Simulation summary

crystal & symmetry & system & measured & functional & remark & theoretical minimum vertical band gap [eV] \\
\hline
2H-WSe$_2$ & - & ε_[1$\bar{1}$00] = -0.8%, uniaxial & unstrained WSe2 (P63/mmc): smallest direct gap = 1.62 eV (spectroscopic ellipsometry) & B3PW91 & - & 2.655 \\
tetragonal Ge1 Si2 Sn1 & P$\bar{4}$m2 & (001) biaxial strain, ε = -1.2% & - & LDA & doubtful: the gap is so narrow that the bands may be crossed or inverted & 0.202 \\
trigonal Cd1 S2 Zn1 & P3m1 & - & - & HSE06@PBE & - & 2.285 \\
BiIn2GaSe6 & R3 & - & - & PBEsol & - & 0.892 \\